Calculated properties

rocksalt ZnS / SevenNet-l3i5 (machine-learned potential) / average volume per atom: 16.8 Å3/atom [experiment: ZnS (4-layer polytype, P63mc): volume = 19.81 Å³/atom (diffraction)]
HfNbN2 [Imma], at 10 GPa / PBE / density of states within about 0.4 eV of the Fermi energy: 0.355 states/eV per atom
α-quartz SiO2, (0001) biaxial strain, ε = +2.4% / PET-OMat-S (machine-learned potential) / average volume per atom: 13.8 Å3/atom [experiment: unstrained SiO2 (P3221): volume = 13.03 Å³/atom (diffraction)]
Ba2Sb2O5 [P21/c, monoclinic], (001) biaxial strain, ε = +1% / r2SCAN / longest Sb–X distance (X = first-shell neighbor): 2.114 Å / lattice strain perpendicular to the (001) planes: -0.615 %
Cu3Se2 [P-421m], +1.5% biaxial strain in the (001) plane / PBEsol / length of lattice vector a: 6.329 Å / unit-cell edge length c: 4.256 Å / crystal density: 6.792 g/cc / mean nearest-neighbour distance: 2.420 Å / min. Se–1NN distance: 2.395 Å / longest Se–X distance (X = first-shell neighbor): 2.519 Å [experiment: unstrained Cu3Se2 (umangite, P-421m): density = 6.604 g/cm³ (X-ray density); unstrained Cu3Se2 (umangite, tetragonal, P-421m): a = 6.402, c = 4.276 Å]
Ge3Si11 [Imm2, orthorhombic], under 1.5 GPa pressure / r2SCAN+rVV10 / average volume per atom: 20.2 Å3/atom
CdSnSi2O7 [C2], +1.5% biaxial strain in the (001) plane / PBE0@PBE / calculated electronic band gap: 4.91 eV
MgFeO3 [R-3, rhombohedral] / PBE (remark: doubtful: the average over energy may be far from the value at the Fermi level itself, and can even change the other way) / density of states within about 0.2 eV of the Fermi energy: 0.592 states/eV per atom
VWS2Se2 [P3m1, trigonal] / LDA (remark: doubtful) / formation enthalpy: -0.86 eV atom⁻¹
ordered Ge0.1Si0.9 [R3m, rhombohedral] / GFN1-xTB (tight binding) / average volume per atom: 22.2 Å3/atom
HfZrSiGeO8 [I-4m2, tetragonal] / PBE / calculated minimum direct energy gap: 4.714 eV
VSnS4 [P3m1, trigonal], -2.25% (0001) biaxial strain, out-of-plane dimension fixed / LDA+U / maximum atom-resolved spin moment: 1.217 μB
Li2NbBiO6 [R3, rhombohedral] / HSE06@PBE / calculated minimum direct energy gap: 1.458 eV
Sr2AlNbO6 [P4/mmm, tetragonal], lattice fixed to that of Sr2ScNbO6 / TPSS / calculated electronic band gap: 0.73 eV
Li2CoTiO4 [P1], Cm order / MACE-MPA-0 (machine-learned potential) / average volume per atom: 9.2 Å3/atom
tetragonal NbRu, [110] axis strained uniaxially by -2.4% / PBEsol / length of lattice vector a: 3.009 Å / unit-cell edge length c: 3.395 Å / crystal density: 10.48 g/cc / mean nearest-neighbour distance: 2.692 Å / min. Ru–1NN distance: 2.692 Å / longest Ru–X distance (X = first-shell neighbor): 3.395 Å [experiment: unstrained NbRu (β' martensite, tetragonal, P4/mmm): a = 3.106 Å (intermediate-temperature phase)]
ordered W0.5Mo0.5Si2 [C2/m, monoclinic], [100] axis strained uniaxially by +1% / PBEsol (remark: doubtful: the average over energy may be far from the value at the Fermi level itself, and can even change the other way) / density of states within about 0.2 eV of the Fermi energy: 0.092 states/eV per atom
TiSi [Cmmm] / AM05 / average volume per atom: 14.1 Å3/atom
LaAu2Si2 [I4/mmm, tetragonal], (001) biaxial strain, ε = -0.5% / MS2 / density of states within about 0.2 eV of the Fermi energy: 0.260 states/eV per atom
MnGaSe2Br [P2/m] / PBE (remark: not the ground state) / net spin moment: 0.96 μB per atom
β-HGaO2 [Pmn21, orthorhombic], (001) biaxial strain, ε = -1% / mBJ / calculated minimum direct energy gap: 5.683 eV [experiment: HGaO2 (α, Pnma): optical gap = 5.27 eV (direct allowed transition, sol-gel dip-coated film on quartz, UV-VIS absorption)]
Ag2In4Sn [I4mm, tetragonal], (100) biaxial strain, ε = +0.8% / SevenNet-0 (machine-learned potential) / E_strain: 0.068 meV atom⁻¹ / mean in-plane stress (negative in compression): 0.061 GPa
EuPtGe2 [Immm, orthorhombic] / PBE+U / length of lattice vector a: 4.545 Å / cell parameter along the b axis: 9.045 Å / unit-cell edge length c: 16.49 Å
Ge4Si5C5 [Cm, monoclinic], [100] axis strained uniaxially by -1.2% / r2SCAN / length of lattice vector a: 15.19 Å / cell parameter along the b axis: 3.316 Å / unit-cell edge length c: 8.088 Å / crystal density: 4.281 g/cc / mean nearest-neighbour distance: 1.914 Å / min. Si–1NN distance: 1.917 Å